Calculated properties

[DFT-PBEsol] Au3Mg2Zn (space group P-3m1): mean atomic volume = 17 Å3/atom
[DFT-PBE] Li₄H₃O₃Cl (space group P2₁/m): mean atomic volume = 11 Å3/atom
[DFT (r2SCAN)] fcc Pd: mean atomic volume = 15 Å3/atom [expt.: volume = 14.75 Å³/atom (diffraction)]
[PET-OMat-S (machine-learned potential)] LiCuO (space group I4/mmm): mean atomic volume = 12 Å3/atom [expt.: volume = 11.50 Å³/atom (diffraction)]
[DFT-PBE] BiTaO4 (space group I41/amd): mean atomic volume = 16 Å3/atom [expt.: BiTaO4 (Pnna): volume = 13.72 Å³/atom (diffraction)]
[DFT-PBEsol] rock-salt PbSe (space group Fm-3m): mean atomic volume = 28 Å3/atom [expt.: volume = 28.67 Å³/atom (298 K, diffraction)]
[r2SCAN+D3(BJ)] In3Ga3S2Se4 (space group Cm): mean atomic volume = 26 Å3/atom
[MACE-MPA-0 (machine-learned potential)] FeCo₂Pt (space group Pmmm): mean atomic volume = 13 Å3/atom
[MACE-MPA-0+D3(BJ) (machine-learned potential)] CsH₂AsO₄ (space group P2₁/m): mean atomic volume = 16 Å3/atom [expt.: CsH2AsO4 (Fdd2): volume = 15.72 Å³/atom (diffraction)]
[rigid-ion Morse (force field)] MgO (space group P42/mnm): mean atomic volume = 13 Å3/atom [expt.: MgO (Fm-3m): volume = 9.35 Å³/atom (300 K, diffraction)]
[r2SCAN+rVV10] ordered SnS₀.₅Se₀.₅ (space group Amm2): mean atomic volume = 25 Å3/atom
[rVV10] ordered In₀.₅Ga₀.₅Se (space group R3m): mean atomic volume = 28 Å3/atom
[DFT-PBEsol] CaMgF₄ (space group P4/mmm): mean atomic volume = 12 Å3/atom
[PET-OMAD-S (machine-learned potential)] AuGaSeTe (space group R3m): mean atomic volume = 27 Å3/atom
[DFT-PBE] IrTe₂ (space group Pa3̄): mean atomic volume = 23 Å3/atom [expt.: IrTe2 (C2): volume = 23.77 Å³/atom (100 K, diffraction)]
[DFT-PBE] C40 TaSi₂: mean atomic volume = 15 Å3/atom [expt.: volume = 14.47 Å³/atom (diffraction)]
[DFT (r2SCAN)] RbPb₂AsBr₂ (space group P6̄m2): mean atomic volume = 34 Å3/atom
[DFT-PBE] TaNi3 (space group Pmmn): mean atomic volume = 12 Å3/atom [expt.: volume = 12.34 Å³/atom (diffraction)]
[MACE-MPA-0 (machine-learned potential)] Li2HCl (space group R-3m): mean atomic volume = 13 Å3/atom
[PBEsol+D3] SrCd2P2 (space group C2/m): mean atomic volume = 23 Å3/atom
[DFT-PBEsol] FeRu₃ (space group Pm3̄m): mean atomic volume = 13 Å3/atom
[PET-OMat-S (machine-learned potential)] HfWC (space group P3m1): mean atomic volume = 14 Å3/atom
[MACE-MPA-0 (machine-learned potential)] AlSc₂N₃ (space group I4/mmm): mean atomic volume = 11 Å3/atom
[DFT-PBEsol] ordered Hf₀.₅Ti₀.₅Se₂ (space group Pc): mean atomic volume = 21 Å3/atom
[PET-OMat-S (machine-learned potential)] ordered Cs₀.₅Rb₀.₅BC₇ (space group Imm2): mean atomic volume = 15 Å3/atom
[MACE-MPA-0 (machine-learned potential)] Ba₂TiSnO₆ (space group Fm3̄m): mean atomic volume = 14 Å3/atom
[DFT (LDA)] In₅GaAs₂P₄ (space group Pm): mean atomic volume = 25 Å3/atom
[DFT-PBEsol] AgAu3 (space group P-3m1): mean atomic volume = 17 Å3/atom
[DFT-PBE] baddeleyite-type TaNO: mean atomic volume = 11 Å3/atom [expt.: volume = 10.76 Å³/atom (diffraction)]
[DFT-PBE] Mg₂CdZn₃O₆ (space group C2): mean atomic volume = 13 Å3/atom
[GFN1-xTB (tight binding)] ordered AlP₀.₈Sb₀.₂ (space group Imm2): mean atomic volume = 22 Å3/atom
[DFT (r2SCAN)] HfZr₂S₆ (space group P3̄m1): mean atomic volume = 19 Å3/atom